DFT results

When L12 ZrPt3(111) (6.9 Å thick) is calculated with PBEsol, the density of states N(E) averaged over approximately EF ± 0.2 eV is 0.663 states/eV per atom.
We ran WC on NaSr3PbB3N6 in R-3m (remark: doubtful: it includes the strain energy of another functional's geometry) and found that its ΔHf is -0.89 eV per atom.
We ran r2SCAN on TiNb2(001) in #63 (9.5 Å thick) and found that its density of states N(E) averaged over approximately EF ± 0.2 eV is 1.355 states/eV per atom.
When P substituting for As in BaCuAs in I41md (1 in 10) is calculated with HSE06, the substitution energy E_sub is 0.16 eV.
As measured, SnSSe (alloy, P-3m1) has a band gap of 1.59 eV (nanostructure, diffuse reflectance). We ran r2SCAN on As at the Se position in SnSSe in #24 (25% As doping) and found that its calculated max. energy gap near EF is 0.968 eV and its calculated HOMO-LUMO energy gap ΔEHL is 0.968 eV.
When ZrVSb(100) in #139 (8.0 Å thick) is calculated with PET-OMAD-S (machine-learned potential), the surface formation energy is 1.57 J/m2.
When a neutral C-site vacancy (next to 3 Mo and 3 Ti) in Ti2ZrMoC4 in #160 (32-atom supercell, referenced to the pure elements) is calculated with HSE06 (remark: doubtful: it includes the strain energy of another functional's geometry), the E_form is -0.28 eV.
When Rb3NbS2Te2 in #42 is calculated with PBEsol, the Debye temperature (elastic) is 119.7 K.
We ran PBEsol on TlCoCl3(10-10) in #194 (11.7 Å thick) and found that its surface formation energy is 0.07 J/m2.
We ran HSE06 on a (11-20) surface slab of RhCo3Pt (about 8 Å thick, with iridium in place of the outermost rhodium) and found that its magnetic moment is 1.43 Bohr magnetons per atom.
When CdZn2S2Te(11-20) in #156 (10.2 Å thick) is calculated with HISS (remark: doubtful: it includes the strain energy of another functional's geometry), the surface formation energy is 0.31 J/m2.
We ran SCAN on an isolated sheet of ZrS3 and found that its IP is 6.33 eV.
When Pd8Si2P in #2 is calculated with r2SCAN-L, the density of states N(E) averaged over approximately EF ± 0.4 eV is 0.333 states/eV per atom.
When Au3Cu2In(010) in #65 (12.9 Å thick) is calculated with WC, the density of states N(E) averaged over approximately EF ± 0.2 eV is 0.302 states/eV per atom.
When FeCo4Al3 in P4/mmm is calculated with LDA, the density of states N(E) averaged over approximately EF ± 0.4 eV is 0.583 states/eV per atom, the spin polarisation of the electronic states near the Fermi level is -16.75 % and the maximum site-projected spin moment is 2.696 Bohr magnetons.
We ran PBEsol on Tl2ZnSiTe4(100) in #121 (16.7 Å thick) and found that its E_vac − E_CBM is 4.65 eV.
We ran HSE06 on a neutral vanadium-site vacancy in TaVN in #156 (supercell of 27 atoms) and found that its density of states N(E) averaged over approximately EF ± 0.4 eV is 0.374 states/eV per atom.
When the (100) surface of CaY3Zr2N6 in C2/m (21.3 Å film) is calculated with MS-PBEl (remark: doubtful: it includes the strain energy of another functional's geometry), the surface formation energy is 1.14 J/m2.
We ran r2SCAN+rVV10 on Co2Al3(10-11) in #166 (4.7 Å thick) and found that its density of states N(E) averaged over approximately EF ± 0.2 eV is 0.388 states/eV per atom and its maximum site-projected spin moment is 1.863 Bohr magnetons.
In experiments on Ti3Ga (P63/mmc), the volume is 16.54 Å³/atom (diffraction). When Ti3Ga in #221 is calculated with PBEsol, the volume per atom is 15.7 Å³/atom.
When Nb3WMo4 in #123 is calculated with HSE06, the density of states N(E) averaged over approximately EF ± 0.4 eV is 0.476 states/eV per atom.
We ran r2SCAN on a neutral Ge self-interstitial in La2Co2GeSi in #99 (24-atom supercell, referenced to the pure elements) (remark: doubtful) and found that its E_form is 1.28 eV.
In experiments on bulk WB2 (P63/mmc), the band gap is 0 eV (metallic, no gap). When WB2(11-20) in #166 (7.5 Å thick) is calculated with HSE06, the calculated E_gap is 0.00 eV.
We ran HSE06 on ThPt2Si2 in #69 and found that its calculated E_gap is 0.00 eV.